Ta2Mo2CoIrRh2 [Pmmm], 2 + 2 superlattice / r2SCAN / E$_{f}$: -0.28 eV/atom
Mn4Al2InGa [P4/mmm], 1 + 1 superlattice / rVV10 / element-resolved orbital moment for the most magnetic element: 0.024 μB / Poisson's ratio (Voigt–Reuss–Hill average): 0.263 / isotropic aggregate V$_{P}$: 5.744 km/s / isotropic aggregate V$_{S}$: 3.257 km/s / Debye temperature (elastic): 444.6 K
TaNbMo$_{8}$ intermetallic [P4/n], m/n superlattice, m = 2, n = 2 / r2SCAN / density: 10.74 g/cm3 / mean distance to the closest neighbouring atom: 2.739 Å / length of lattice vector a: 7.121 Å / c-axis length: 6.349 Å / Ta–neighbour distance averaged over the 8 closest atoms: 2.775 Å / Nb–neighbour distance averaged over the 8 closest atoms: 2.774 Å
iridium platinum silicide IrPtSi$_{2}$ [Pmc2$_{1}$], m/n superlattice, m = 1, n = 1 / MACE-MPA-0 (machine-learned potential) / bulk elastic modulus: 208 GPa
Ag2SiSTe2 [Cmc21] / GW (G0W0 from r2SCAN) / computed bandgap energy: 1.41 eV
Li4CaPbP2H2 [C2/m], 2 + 2 superlattice / r2SCAN / atomic volume: 15.6 Å³ per atom
BaSrMg$_{4}$Cu$_{2}$In$_{2}$ [P4mm], m/n superlattice, m = 1, n = 1 / r2SCAN / mean density of states in a window of roughly ±0.4 eV centred on E$_{F}$: 0.619 states/eV per atom
Pd$_{4}$NiCu$_{3}$ intermetallic [P4/mmm] / SevenNet-0 (machine-learned potential) (remark: doubtful: it relaxed to a cell whose proportions differ from the given one's by over 8%) / E$_{f}$: -0.08 eV/atom
La$_{2}$Ni$_{2}$SnSiN$_{2}$ [P2$_{1}$/m], m/n superlattice, m = 2, n = 2 / SevenNet-0 (machine-learned potential) / G$_{VRH}$: 33.91 GPa / VRH Young's modulus: 91.85 GPa / Poisson's ratio (Voigt–Reuss–Hill average): 0.354 / isotropic aggregate V$_{P}$: 4.643 km/s / isotropic aggregate V$_{S}$: 2.206 km/s / Debye temperature (elastic): 287.5 K
ZrPtSSe$_{3}$ [Cm] / rev-vdW-DF2 / atomic volume: 22.5 Å³ per atom
BaSrIr2 [Pmc21] / LAK (remark: doubtful: it includes the strain energy of another functional's geometry) / E$_{f}$: -0.42 eV/atom
Fe$_{2}$MnPt$_{2}$Ni intermetallic [P4mm] / PBEsol (remark: not the ground state) / atomic volume: 12.9 Å³ per atom
Ti$_{2}$Co$_{4}$CuRh intermetallic [P4/mmm], m/n superlattice, m = 1, n = 1 / PBEsol / E$_{f}$: -0.33 eV/atom
Hg5ZnSe2Te4 [P3m1] / B3LYP / computed bandgap energy: 0.42 eV
Y$_{10}$CP [R-3m], m/n superlattice, m = 1, n = 1 / SevenNet-0 (machine-learned potential) / elastic constant C$_{44}$: 9.35 GPa / Poisson's ratio (Voigt–Reuss–Hill average): 0.406 / isotropic aggregate V$_{P}$: 3.740 km/s / isotropic aggregate V$_{S}$: 1.491 km/s / Debye temperature (elastic): 163.8 K
A15 Nb$_{3}$Sb / MS2 / mean density of states in a window of roughly ±0.4 eV centred on E$_{F}$: 0.726 states/eV per atom
CsRbC$_{2}$N$_{2}$ [Pc], m/n superlattice, m = 2, n = 2 / PBEsol / E$_{onset}$ (α = 10 μm⁻¹): 5.651 eV / reflectivity at 589 nm: 6.991 % / 589 nm refractive index: 1.719 / extinction coefficient k at 589 nm: 0.000 / 193 nm refractive index: 2.204 / extinction coefficient k at 193 nm: 0.336
Th2CuAgAsPO2 [Pmm2], 1 + 1 superlattice / OFR2 / mean density of states in a window of roughly ±0.4 eV centred on E$_{F}$: 0.039 states/eV per atom
Sb [I41/amd] / PET-OMAD-S (machine-learned potential) / atomic volume: 28.2 Å³ per atom [measured: Sb (R-3m): volume = 29.96 Å³/atom (4 K, diffraction)]
FeNiZn$_{4}$CdAg [Pmm2], m/n superlattice, m = 2, n = 2 / SOGGA (remark: doubtful: it includes the strain energy of another functional's geometry) / E$_{f}$: 0.03 eV/atom
TaNi4Zn [F-43m] / LDA / atomic volume: 11.5 Å³ per atom
Mn$_{2}$FeIr$_{2}$CoGa$_{2}$ [P-4m2] / r2SCAN / atomic volume: 13.2 Å³ per atom
NiSnBiSb [Pm], 1 + 1 superlattice / WC (remark: doubtful: it includes the strain energy of another functional's geometry) / E$_{f}$: 0.21 eV/atom
Mg2Ga2S5, sheet, two layers, parallel, S over S / LDA / conduction band minimum below the vacuum level: 4.40 eV